First-principles data

## Mg6CdIn (space group P4/mmm)
DFT (PBE) results
density of electronic states g(E) within roughly 0.4 eV on either side of the Fermi level: 0.408 states/eV per atom

## Si
r2SCAN meta-GGA results
average volume per atom: 20.2 Å^3/atom
observed: volume = 20.02 Å³/atom (298 K, diffraction)

## ordered Ga0.75Al0.25As (space group P3m1), (11-20)-oriented surface, 10.0 Å slab
HSE06@PBE results
IP: 5.56 eV

## Pt2Si2Y (space group P4/nmm), (100)-oriented surface, 8.4 Å slab
DFT (PBEsol) results
theoretical energy band gap: 0.00 eV
observed: bulk Pt2Si2Y (P4/nmm): band gap = 0 eV (a metal, no gap)